Calculated properties

Crystal, Space group, Case, Method, Remark, Result, measured
orthorhombic PtPd3Ni2Si3, Amm2, +2% uniaxial strain parallel to [100], LDA, -, DOS near E_F (about ±0.2 eV) 0.220 states/eV per atom; elastic strain energy 1.754 meV atom⁻¹; tension-positive uniaxial stress 2.123 GPa, -
alpha-SnO, P4/nmm, (001) in-plane biaxial strain of +0.5%, r2SCAN+rVV10, -, elastic strain energy 0.384 meV atom⁻¹; mean in-plane stress σ_∥ (positive = tensile) 0.957 GPa, -
PbZrO3, Amm2, "+2% uniaxial strain along [010], other dimensions held", PBEsol, -, average electron effective mass 0.34 m0, -
B2NP, P-6m2, at 1 GPa, PBE+D3(BJ), -, lattice constant a 2.910 Å; unit cell dimension c 6.880 Å; crystal density 2.192 g/cm³; average nearest-neighbor distance ⟨d_NN⟩ 1.680 Å; shortest bond length from P to its first coordination sphere 1.680 Å; longest center-to-vertex distance in the P coordination polyhedron 1.680 Å, -
Cs2AuCuO2, C2/m, -, PBE, -, average electron effective mass 1.25 m0, -
orthorhombic TiWO5, Amm2, -, LDA, -, formation energy per atom -2.85 eV atom⁻¹, -
ZnNi2O4, Imma, -, PBEsol, -, average volume per atom 9.7 Å^3/atom, -
monoclinic HfTiNi2Si4, Pm, +1% uniaxial strain parallel to [100], PBEsol, -, DOS near E_F (about ±0.2 eV) 0.568 states/eV per atom, -
cubic Te, Pm-3m, -, revTPSS, doubtful, ΔE relative to C2/m 16.06 meV atom⁻¹, -
KNO3, R3m, -, LDA, doubtful: it relaxed to a cell whose proportions differ from the given one's by over 8%, average volume per atom 13.2 Å^3/atom, "volume 15.53 Å³/atom (298 K, diffraction)"
tetragonal Pb4As, I4/mmm, [100]–[001] shear strain: +4.5%, PBEsol+SOC, -, calculated band gap 0.00 eV, -
cubic BaLaFe2O6, Fm-3m, ferromagnetic order, PBEsol, -, magnetization M 0.66 μ_B/atom, -
monoclinic wolframite ScNbO4, -, -, WC, doubtful: it includes the strain energy of another functional's geometry, formation energy per atom -3.35 eV atom⁻¹, -
orthorhombic Al3PAs2, Imm2, -, PBE, -, average volume per atom 22.6 Å^3/atom, -
B2 ScPt, Pm-3m, -, RPBE, -, DOS near E_F (about ±0.2 eV) 0.625 states/eV per atom; Fermi-surface average of v_F 6.893 10⁵ m/s; shear modulus (VRH average) 41.10 GPa; VRH Young's modulus 111.4 GPa; elastic stiffness coefficient c11 168.6 GPa; elastic stiffness coefficient c12 108.1 GPa, -
tetragonal ordered InP0.5As0.5, P-4m2, -, HSE06, -, calculated E_g (direct) 0.960 eV, -
hexagonal Li6MnO4, P6_3mc, -, PBEsol, -, crystal density 2.615 g/cm³; average nearest-neighbor distance ⟨d_NN⟩ 1.904 Å; lattice constant a 6.746 Å; unit cell dimension c 5.174 Å; mean bond length between the Li site and its 3 nearest neighbours 2.008 Å, -
YHfCu2Si4, P4mm, -, PBEsol, -, crystal density 6.547 g/cm³; average nearest-neighbor distance ⟨d_NN⟩ 2.539 Å; lattice constant a 3.721 Å; unit cell dimension c 9.284 Å; mean bond length between the Hf site and its 12 nearest neighbours 2.804 Å, -
tetragonal BaSiO2S, P4/mmm, -, MACE-MPA-0 (machine-learned potential), -, average volume per atom 15.1 Å^3/atom, -
monoclinic TaPO5, C2/c, cell parameters taken from VPO5, r²SCAN, -, average electron effective mass 0.90 m0, -
CoAu, R-3m, -, PBE, -, magnetization M 0.88 μ_B/atom, -
cubic KCdF3, Pm-3m, -, PBEsol, doubtful, direction-averaged hole mass m_h (harmonic mean) 0.898 m0, -
1T-HfSe2, P-3m1, -, PBE+D3(BJ), without LO-TO splitting, highest Γ-point phonon frequency 220 1/cm, -
monoclinic MgCdZn2O4, Pm, [100]–[010] shear strain: +1.5%, PBEsol, -, direction-averaged hole mass m_h (harmonic mean) 0.511 m0; elastic strain energy 0.310 meV atom⁻¹; τ 0.436 GPa, -
CsCl-type LaAg, -, -, PBE, -, crystal density 7.294 g/cm³; average nearest-neighbor distance ⟨d_NN⟩ 3.317 Å; lattice constant a 3.830 Å; mean bond length between the Ag site and its 8 nearest neighbours 3.317 Å, a = 3.79 Å (CsCl type)
orthorhombic ordered Sn0.25Si0.75, Pmn2_1, -, PBE0@PBE, -, calculated E_g (direct) 1.369 eV, -
LaPdCu4, R3m, at 6 GPa, PBEsol, -, volumetric change -4.622 %, -
AlB2-type NbB2, P6/mmm, -, PW91, -, DOS near E_F (about ±0.2 eV) 0.339 states/eV per atom; Fermi-surface average of v_F 8.238 10⁵ m/s, -
delta-TaN, -, -, SCAN, -, average volume per atom 10.5 Å^3/atom, TaN (P6/mmm): volume 11.28 Å³/atom (diffraction)
tetragonal SrAgMnAs2, I-4m2, -, PBEsol, -, magnetization M 0.79 μ_B/atom, -
Cs2Ge2Cl3Br3, Cm, +2.25% shear strain between [001] and [010], LDA, -, elastic strain energy 0.493 meV atom⁻¹; τ 0.228 GPa, -
Tl2Pb2CrO6, I4/mmm, -, PBE, -, crystal density 9.521 g/cm³; average nearest-neighbor distance ⟨d_NN⟩ 2.238 Å; lattice constant a 3.718 Å; unit cell dimension c 24.51 Å; mean bond length between the Cr site and its 4 nearest neighbours 1.859 Å, -